| crystal | space group | measured | functional | volume [Å^3/atom] |
|---|---|---|---|---|
| monoclinic WSeS | No. 12 | - | r2SCAN+rVV10 | 19.5 |
| Ruddlesden-Popper Fe₂Sr₃O₆ | - | - | r2SCAN+U | 13.8 |
| monoclinic NiCo₃Mo₃TiSi₄ | No. 6 | - | r2SCAN | 12.1 |
| monoclinic Te₂O₅ | No. 4 | volume = 13.85 Å³/atom (diffraction) | HSE06 | 14.4 |
| orthorhombic Cd₆ZnS₇HCl | No. 31 | - | r2SCAN+rVV10 | 23.4 |
| α-B | - | volume = 7.32 Å³/atom (diffraction) | r2SCAN | 7.2 |
| CuAu-I Ga₀.₅Al₀.₅As | - | - | HSE06 | 22.9 |
| Ti2SnO6 | Imma | - | r2SCAN+U | 12.2 |
| NaLiCuAl4Si2 | I4mm | - | r2SCAN | 18.0 |
| orthorhombic Al₄CoSr | No. 51 | - | PBEsol | 18.3 |
| monoclinic PtPd₃Ni₂Hf₂ | No. 8 | - | r2SCAN | 14.8 |
| Ta3W14In2Se | Amm2 | - | r2SCAN | 17.6 |
| orthorhombic PtCaO₃ | No. 63 | volume = 11.40 Å³/atom (diffraction) | r2SCAN | 11.4 |
| cubic SnSeS | No. 216 | - | r2SCAN+rVV10 | 24.9 |
| orthorhombic In₅Mg₄ | No. 65 | - | r2SCAN+rVV10 | 22.8 |
| MnAlGe | P4mm | MnAlGe (P4/nmm): volume = 15.15 Å³/atom (diffraction) | r2SCAN | 15.2 |
| orthorhombic ordered Cu₂Te₀.₅Se₂.₅ | No. 59 | - | r2SCAN | 21.0 |
| tetragonal ZnCu₂Se₂ | No. 115 | - | r2SCAN | 18.8 |
| orthorhombic HfB₄O₈ | No. 62 | - | HSE06 | 8.2 |
| AlIrCl6 | Fdd2 | - | r2SCAN+rVV10 | 21.9 |
| tetragonal Pd₄Y₄Lu₃ | No. 127 | - | r2SCAN | 24.2 |
| tetragonal UCoSrBaO₆ | No. 86 | - | r2SCAN+U | 14.3 |
| tetragonal Ga₃Rh₂As₄ | No. 115 | - | r2SCAN+rVV10 | 20.5 |
| monoclinic KMo₂P₃O₁₂ | No. 5 | - | r2SCAN+U | 13.9 |